wurtzite ZnO in P63mc; HSE06; theoretical direct gap Eg^dir 2.55 eV [observed: band gap 3.37 eV (wurtzite)]
MoS2: monolayer MoS2 with 2 C and 1 O added, and 2 S removed, structure d3d83f; our DFT code (PBEsol); energy difference ΔE with respect to the starting configuration 1.06 eV
AgMg2InTe4 in Pc, #7; HSE06; theoretical direct gap Eg^dir 1.93 eV
gallium-doped germanium grown at 600 °C with a dopant concentration of 10^20.45 cm⁻³; VASP (PBEsol with hybrid band edges); log10 p (cm^-3) 20.45; acceptor binding energy 0.00817 eV
Al2H3F3 in R32, #155; r²SCAN; V/N 9.7 Å³/atom
LaCrGe3 in P6_3/mmc, #194; r²SCAN; V/N 19.8 Å³/atom [observed: volume 19.20 Å³/atom (295 K, diffraction)]
RbLuO2 in R-3m, #166; r²SCAN; crystallographic density Dx 7.42 g cm⁻³; formation energy with respect to competing phases -104 meV atom⁻¹; atomization energy per atom 5.60 eV atom⁻¹ [observed: density 7.6 g/cm³]
ThRuSi3 in I4mm, #107; r2SCAN+rVV10; V/N 17.6 Å³/atom
Ca7Ag4Si4 in P-43m; r²SCAN; theoretical electronic band gap 0.00 eV
RuSi4P4 in P1, #1; r2SCAN+rVV10; magnetic moment 0.00 μB/atom
PdInCl7 in C2/m, #12; HSE06; theoretical direct gap Eg^dir 1.45 eV
HeAl8 in Fm-3m; r²SCAN; ΔEf 0.41 eV atom⁻¹